{"compound": "Ta3Si4N9", "space_group": "#187", "method": "r²SCAN", "bulk modulus [GPa]": 114}
{"compound": "barium borate", "space_group": "#148", "method": "r2SCAN+rVV10", "volume [Å³ per atom]": 13.9, "experiment": "BaB2O4 (R3c): volume = 13.92 Å³/atom (323 K, diffraction)"}
{"compound": "GaTlSiSe4", "space_group": "#23", "method": "r2SCAN+rVV10", "density [g/cm³]": 5.21, "energy above competing phases [meV/atom]": -17, "cohesive energy [eV/atom]": 3.62}
{"compound": "Zn3HgO4", "space_group": "#31", "method": "r²SCAN", "magnetic moment [μB per atom]": 0.00}
{"compound": "CaInOHS2", "space_group": "#164", "method": "HSE06+D3", "magnetic moment [μB per atom]": 0.00}
{"compound": "CaSrBaONF", "space_group": "#62", "method": "HSE", "volume [Å³ per atom]": 18.1}
{"compound": "CoY2SiI2", "space_group": "#160", "method": "r²SCAN", "remark": "the magnetic order is undecided", "magnetic moment [μB per atom]": 0.09}
{"compound": "Ag20Bi3RuF32", "space_group": "I-42m", "method": "r²SCAN", "density [g/cm³]": 7.09, "energy above competing phases [meV/atom]": 44, "cohesive energy [eV/atom]": 3.26}